Calculated properties

At the HSE06 level, AgSrSi [No. 194] shows a V/N of 25.5 Å3/atom.

At the PBEsol level, Hf3NbC4 [Pmmm] shows a V/N of 11.9 Å3/atom.

According to PBEsol, TiLaAgO4 [No. 129] has a V/N of 13.7 Å3/atom. In experiments on it, the volume is 13.31 Å³/atom (diffraction).

According to LDA, InZr2N [No. 166] has a V/N of 16.7 Å3/atom.